formula & symmetry & system & method & remark & result & experiment \\
\hline
orthorhombic O$_{5}$Ta$_{2}$ & Cmmm & - & DFT-PBE & - & atomic volume 13.8 Å³/atom & O5Ta2 (Pmmm): volume = 12.73 Å³/atom (diffraction) \\
orthorhombic Bi$_{2}$S$_{3}$ & Pnma & +1% uniaxial strain along [010] & PBE+D3(BJ) & - & cell parameter a 11.09 angstrom; b 4.016 angstrom; lattice parameter c 10.92 angstrom; density ρ 7.021 g/cm³; mean distance to the closest neighbouring atom 2.688 angstrom; minimum first-shell distance around Bi 2.640 angstrom & Bi2S3 (Pnma): a = 11.316, b = 3.971, c = 11.178 Å (diffraction, on the paper's own axes); unstrained Bi2S3 (bismuthinite, Pnma): density = 6.806 g/cm³ (from unit cell) \\
orthorhombic AsCa$_{2}$O$_{6}$V & Cmc2$_{1}$ & - & PBE+U & - & cell parameter a 9.036 angstrom; b 11.36 angstrom; lattice parameter c 5.309 angstrom & - \\
cubic AsSiV$_{6}$ & Pm$\bar{3}$ & - & PET-OMAD-S (machine-learned potential) & - & bulk modulus K 186 GPa & - \\
orthorhombic MoNb & Imma & on the lattice of WMo & DFT-PBE & - & mean distance to the closest neighbouring atom 2.722 angstrom; average nearest-neighbor distance at the 8-coordinate Nb site 2.763 angstrom & - \\
MoO$_{3}$ & - & nanosheet & PBE+SOC & - & CBM depth below vacuum 6.57 eV & - \\
orthorhombic NbO$_{6}$Sr$_{2}$Zr & Pmm2 & - & DFT (LDA) & - & electronic DOS in a window of about ±0.2 eV centered on the Fermi energy 0.212 states/eV per atom & - \\
hexagonal Rh$_{2}$Th & P6$_{3}$/mmc & at 4.5 GPa & PET-OMat-S (machine-learned potential) & - & atomic volume 18.7 Å³/atom & Rh2Th (P63/mmc) at ambient pressure: volume = 18.09 Å³/atom (diffraction) \\
6H-SiC & P63mc & +1% biaxial strain in the (0001) plane & DFT-PBEsol & - & CBM effective mass 0.49 m0 & unstrained SiC (6H, P63mc): electron mass = 0.69 m_e \\
rhombohedral Mg$_{4}$O$_{6}$Pd & R$\bar{3}$c & - & DFT-r2SCAN & - & calculated electronic band gap 2.49 eV & - \\
S$_{2}$Se$_{2}$SnZn$_{3}$ & - & nanosheet & DFT-HSE06 & - & calculated electronic band gap 1.37 eV & - \\
PbCdSeTe & Amm2 & at 2 GPa & DFT-PBEsol & - & atomic volume 27.4 Å³/atom & - \\
PbSnS2 & R-3m & on the lattice of PbSnSe2 & PET-OMat-S (machine-learned potential) & - & lowest q = 0 optical phonon frequency ν$_{opt}$ (minus sign if imaginary) -94.87 cm⁻¹ & - \\
hexagonal FeHf$_{9}$Mo$_{4}$ & P6$_{3}$/mmc & - & DFT-PBE & - & magnetic moment 0.00 Bohr magnetons per atom & - \\
monoclinic O$_{5}$TaV & P2/m & +1% biaxial strain in the (001) plane & GLLB-SC & doubtful & CBM effective mass 1.86 m0 & - \\
cubic F$_{6}$KNaV & F$\bar{4}$3m & - & MACE-MPA-0 (machine-learned potential) & - & atomic volume 16.8 Å³/atom & - \\
2H-MoTe2 & P63/mmc & - & rVV10 & - & calculated direct gap E$_{g}$,dir 0.907 eV & smallest direct gap = 1.06 eV (roughly, as the A exciton's energy, at an unstated temperature, by spectroscopic ellipsometry, on exfoliated multilayer flakes) \\
MgZnNF & P-6m2 & -1% biaxial strain in the (0001) plane & DFT-PBEsol & - & cell parameter a 3.475 angstrom; lattice parameter c 4.484 angstrom; density ρ 4.345 g/cm³; mean distance to the closest neighbouring atom 2.006 angstrom; minimum first-shell distance around Zn 2.006 angstrom; longest Zn bond length in the first coordination shell 2.242 angstrom & - \\
R8 Si & R$\bar{3}$ & - & GFN1-xTB (tight binding) & - & polycrystalline shear modulus in the Voigt-Reuss-Hill approximation 44.66 GPa; Young's modulus E in the Hill approximation 111.0 GPa; E − E$_{lonsdaleite}$ 159.7 meV per atom; ν$_{H}$ 0.242; calculated Vickers hardness (empirical relation) 6.744 GPa; isotropic aggregate V$_{P}$ 7.485 km s⁻¹ & Si (Fd-3m): shear modulus = 68.1 GPa (treated as isotropic solid), longitudinal speed of sound = 8430 m/s; Si (cubic, Fd-3m): Knoop hardness = 1150 kgf/mm² (298 K); Si (diamond, Fd-3m): Young's modulus = 160 GPa, Poisson's ratio = 0.22 (single crystal) \\
monoclinic LuS$_{7}$ScSi$_{2}$ & C2 & at 8 GPa & DFT-r2SCAN & - & cell parameter a 8.171 angstrom; b 9.987 angstrom; lattice parameter c 5.518 angstrom; density ρ 3.754 g/cm³; mean distance to the closest neighbouring atom 2.162 angstrom; average distance from the S site to its first coordination shell 2.091 angstrom & - \\
In5NAs4 & R3m & +6.75% shear strain between [0001] and [1-100] & DFT-PBEsol & - & electronic DOS in a window of about ±0.2 eV centered on the Fermi energy 0.092 states/eV per atom & - \\
monoclinic AlK$_{8}$LiP$_{4}$ & C2/m & - & DFT-PBE & - & cell parameter a 18.25 angstrom; b 5.696 angstrom; lattice parameter c 9.916 angstrom; density ρ 1.538 g/cm³; mean distance to the closest neighbouring atom 2.837 angstrom; lattice parameter β (conventional cell) 99.76 ° & - \\
tetragonal FeNi$_{3}$ & I4/mmm & +2.4% biaxial strain in the (001) plane, other dimensions held & DFT-PBEsol & - & mean distance to the closest neighbouring atom 2.494 angstrom; minimum first-shell distance around Ni 2.494 angstrom; longest Ni bond length in the first coordination shell 2.523 angstrom & - \\
orthorhombic O$_{4}$TiV & Cmmm & on the lattice of GeTiO4 & revPBE & - & calculated electronic band gap 0.00 eV & - \\
trigonal AlGaInN$_{3}$ & P3m1 & - & HSE06@PBE & - & calculated electronic band gap 1.56 eV & - \\
PbSi3 & R3m & - & SevenNet-0 (machine-learned potential) & doubtful: it relaxed to a cell whose proportions differ from the given one's by over 8% & lowest q = 0 optical phonon frequency ν$_{opt}$ (minus sign if imaginary) 59.44 cm⁻¹ & - \\
orthorhombic AgAlCuPt & Pmmm & - & EAM (force field) & doubtful: it relaxed to a cell whose proportions differ from the given one's by over 8% & bulk modulus K 142 GPa & - \\
orthorhombic ordered Ta$_{0.5}$Nb$_{0.5}$N & Pmm2 & at 6 GPa & SCAN & - & electronic DOS in a window of about ±0.2 eV centered on the Fermi energy 0.048 states/eV per atom & - \\
orthorhombic BiF$_{8}$Ta & Cmmm & at 1.5 GPa & DFT (LDA) & doubtful & harmonic mean of the directional hole effective masses 1.194 m0 & - \\
zinc-blende CSn & F$\bar{4}$3m & - & GW (G0W0@LDA) & - & calculated electronic band gap 1.40 eV & - \\
monoclinic Pb$_{3}$S$_{5}$SeSn$_{3}$ & Cm & -3% biaxial strain in the (001) plane & DFT-PBEsol & doubtful: the cells may differ in a second way, such as a distortion that only some of them made, so their differences needn't come from the stated change & mean distance to the closest neighbouring atom 2.800 angstrom; minimum first-shell distance around Sn 2.675 angstrom; longest Sn bond length in the first coordination shell 3.273 angstrom & - \\
kalininite (Cr$_{2}$S$_{4}$Zn) & - & - & DFT-PBE & - & maximum site-projected spin moment 2.687 μ_B & - \\